tetragonal Ni$_{3}$P
functional: PET-OMAD, Reuss's bound at 300 K, on a structure that the potential relaxed and DFT didn't
K$_{0}$: 209 GPa
measured: bulk modulus 195 GPa (schreibersite, 298 K, isothermal, third-order Birch-Murnaghan fit, powder and single-crystal data, synchrotron XRD compression)

CrGe$_{2}$LiO$_{6}$ pyroxene
functional: B3LYP
K$_{0}$: 99 GPa

rock salt CrN in No. 225
functional: hybrid DFT (HSE06)
K$_{0}$: 277 GPa
measured: bulk modulus 257 GPa (powder, 300 K, synchrotron X-ray diffraction in a large-volume press)

rock-salt CsF in Fm-3m
functional: RPBE
K$_{0}$: 15 GPa
measured: bulk modulus 25 GPa

dwornikite (NiSO$_{4}$·H$_{2}$O)
functional: optB88-vdW
K$_{0}$: 70 GPa
measured: bulk modulus 60 GPa (monoclinic kieserite type (alpha), high-pressure crystallography)

cubic Hf$_{3}$N$_{4}$ in No. 220
functional: r²SCAN+rVV10
K$_{0}$: 234 GPa
measured: bulk modulus 227 GPa (cubic (c-Hf3N4))

pyrite CoS$_{2}$
functional: HSEsol
K$_{0}$: 104 GPa
measured: bulk modulus 118.3 GPa (cattierite, single crystal, linear P-V fit to 3.6 GPa, static compression)

rock salt SeYb in No. 225, on the r2SCAN+rVV10 structure
functional: RPA
K$_{0}$: 57 GPa
measured: bulk modulus 61 GPa (298 K)

C15 HfV$_{2}$
functional: HSE06+D3
K$_{0}$: 138 GPa
measured: bulk modulus 117 GPa (sound velocity)

wulfenite (MoO$_{4}$Pb) in No. 88
functional: r²SCANh
K$_{0}$: 77 GPa
measured: bulk modulus 70.8 GPa (wulfenite, single crystal, 298 K, adiabatic)

CHf$_{2}$Sn MAX phase
functional: r²SCAN+rVV10
K$_{0}$: 152 GPa
measured: bulk modulus 169 GPa (211 MAX phase, hexagonal, powder, 300 K, high-pressure energy-dispersive XRD in DAC)

B1 CaSe
functional: r²SCAN+rVV10, Reuss's bound at 300 K
K$_{0}$: 51 GPa
measured: bulk modulus 51 GPa (equation of state)